r²SCAN gives Pd<sub>2</sub>Pt<sub>2</sub>La<sub>2</sub>P<sub>3</sub> (space group I-4m2, #119) a volume of 18.9 Å³/atom.
r²SCAN gives Mg2Si (space group Pnma) (at 4 GPa) a volume of 18.3 Å³/atom. Experiment gives Mg2Si (Fm-3m) at ambient pressure a volume of 21.22 Å³/atom (diffraction).
LDA predicts that rhombohedral elemental sulfur (at 0.5 GPa) has a volume of 18.9 Å³/atom. When S (R-3) at ambient pressure is measured, the volume is 24.10 Å³/atom (diffraction).
r²SCAN gives CaO<sub>6</sub>Br<sub>2</sub> (space group C2/c, #15) a volume of 15.1 Å³/atom.